Computed values

* Cu3Nb2O8 (space group P-1): r2SCAN (remark: not the ground state) a-axis lattice constant 5.184 angstrom, unit-cell edge length b 5.468 angstrom [measured: a = 5.183, b = 5.483, c = 6.012 Å (300 K, synchrotron powder XRD, on the paper's own axes)]
* Y$_2$Pt$_3$Cu (space group P6$_3$/mmc, hexagonal), (10$\bar{1}$0) facet, 4.7 Å thick film: PBEsol WF 3.7 eV
* Ga$_3$AlN$_2$P$_2$ (space group Amm2, orthorhombic), B$_{Al}$, 1 out of 4: r2SCAN a-axis lattice constant 3.458 angstrom, unit-cell edge length b 7.010 angstrom, cell length c 9.788 angstrom, average distance from the impurity site to the 2 nearest atoms 1.716 angstrom, per-atom volume change ΔV/V$_0$ -2.983 %
* Ni$_2$In$_3$ (space group P$\bar{3}$m1, trigonal), (11$\bar{2}$0) facet, 8.7 Å thick film: HISS (remark: doubtful: it includes the strain energy of another functional's geometry) surface energy σ 1.2 J/m²
* TiSiC$_2$ (space group R3m, rhombohedral), (11$\bar{2}$0) facet, 4.8 Å thick film: PET-MAD-S 1.6+D3(BJ) (machine-learned potential) surface energy σ 2.6 J/m²
* UCoP$_2$ (space group P4/nmm, tetragonal), (100) facet, 7.3 Å thick film: BEEF-vdW (remark: doubtful) WF 4.2 eV
* MgSc2Ge2 (space group P4/mbm), neutral Mg vacancy, 30-atom cell: PBEsol average DOS within approximately ±0.4 eV of the Fermi level 0.462 states/eV per atom
* FeCo$_2$Ge (space group Fm$\bar{3}$m, cubic): MS2 average DOS within approximately ±0.4 eV of the Fermi level 0.605 states/eV per atom, spin polarisation in the vicinity of the Fermi level -44.40 %, largest local magnetic moment (spin contribution) 2.963 μ_B
* Hf$_2$ZrS$_4$Se$_2$, Nb$_{Zr}$ in a sheet, 1 out of 4: PBEsol (remark: doubtful) WF 5.3 eV
* TeO$_2$ (tellurium(IV) oxide) (space group Fdd2, orthorhombic), (010) facet, 7.9 Å thick film: PBEsol ionization energy 6.2 eV
* Ca$_2$RhF$_8$ (space group C2/m, monoclinic), (001) facet, 12.7 Å thick film: BEEF-vdW calculated energy gap 0.0 eV
* SnO (tin(II) oxide) (space group Pca2$_1$, orthorhombic), freestanding sheet, 2 ML: vdW-DF electron affinity (EA) 2.5 eV [measured: SnO (P4/nmm): electron affinity = 3.8 eV (printed film about 4 nm thick, UPS)]
* TaGa$_2$Al, (100) surface slab, ~11 Å slab cut parallel to {110} of the tetragonal parent structure, with Sn occupying the outermost Al sites: HSE06 calculated energy gap 0.0 eV
* Mg$_8$Bi (space group I4/mmm, tetragonal), (100) facet, 4.9 Å thick film: LDA (remark: doubtful) average DOS within approximately ±0.2 eV of the Fermi level 0.650 states/eV per atom
* Cs2TaClBr5 (space group I4mm): HSE06 average DOS within approximately ±0.4 eV of the Fermi level 0.403 states/eV per atom
* DyTaO$_4$ (dysprosium orthotantalate) (space group P2/c, monoclinic), (010) facet, 5.4 Å thick film: EV93 (remark: not the ground state) ionization energy 5.7 eV
* RbAgPtF6 (space group P312), neutral Li interstitial, 27-atom cell: HSE12s calculated width of the largest electronic gap close to E$_F$ 3.759 eV, calculated energy gap between occupied and unoccupied states 0.000 eV
* Au$_2$Cl$_3$F (space group C2, monoclinic): HSE06+D3(BJ) calculated energy gap 0.5 eV
* Ti$_3$Ir$_4$In (space group P4/mmm, tetragonal), V$_{Ti}^{0}$ (site 3 of 3), 32-atom supercell: r2SCAN+SOC average DOS within approximately ±0.4 eV of the Fermi level 0.502 states/eV per atom
* Hf$_4$VS$_9$Te (space group P3m1, trigonal): rVV10 a-axis lattice constant 3.645 angstrom, cell length c 29.67 angstrom
* TmAu$_2$ (space group I4/mmm, tetragonal), (001) facet, 4.5 Å thick film: TASK magnetic moment per atom 0.4 Bohr magnetons per atom
* LiAgIn4Se6I2 (space group P1): PBEsol (remark: doubtful) orientationally averaged effective hole mass (harmonic average) 0.445 m_0
* Si$_2$CGe (space group Cm, monoclinic), (010) facet, 6.6 Å thick film: r2SCAN ⟨d$_{NN}$⟩ 1.891 angstrom, z$_{max}$ − z$_{min}$ of the slab's atomic positions 5.635 angstrom, shortest interatomic distance 1.777 angstrom
* Li2O (space group Fm-3m), (311) surface, 5.5 Å film: HISS electron affinity (EA) 1.0 eV